DFT results

Crystal  Symmetry  System  Method  Volume [Å^3/atom]  observed
monoclinic In6Se7  No. 11  under uniaxial strain of +0.8% in the [010] direction  r²SCAN  26.5  unstrained In6Se7 (P21): volume 25.55 Å³/atom (diffraction)
trigonal Cd2SSe  No. 156  -  Stillinger-Weber (force field)  26.2  -
trigonal ScInGa2O6  No. 156  +1% (0001) biaxial strain  GGA-PBEsol  11.7  -
Sb2O5  P21/c  at 10 GPa  GGA-PBEsol  10.8  Sb2O5 (C2/c) at ambient pressure: volume 11.37 Å³/atom (diffraction)
monoclinic Ge2Si5  No. 8  -  GFN1-xTB (tight binding)  22.6  -
fluorite-type PtSn2  -  -  GGA-PBE  23.4  volume 22.19 Å³/atom (diffraction)
monoclinic LiAg3Cl4  No. 12  +3% (001) biaxial strain  PET-MAD-S 1.6 (machine-learned potential)  21.0  -
IrO2  Pa-3  -  r²SCAN  9.7  IrO2 (P42/mnm): volume 10.68 Å³/atom (diffraction)
CaBaHf2O6  Amm2  -  SevenNet-l3i5 (machine-learned potential)  14.3  -
tetragonal Ca2TiSnO6  No. 123  -  GGA-PBE  12.6  -
tetragonal In2GaAs3  No. 119  -  GGA-PBE  27.6  -
rhombohedral CdCl2  No. 166  +0.75% (0001) biaxial strain  PET-OMat-S+D3(BJ) (machine-learned potential)  25.4  unstrained CdCl2 (R-3m): volume 24.94 Å³/atom (diffraction)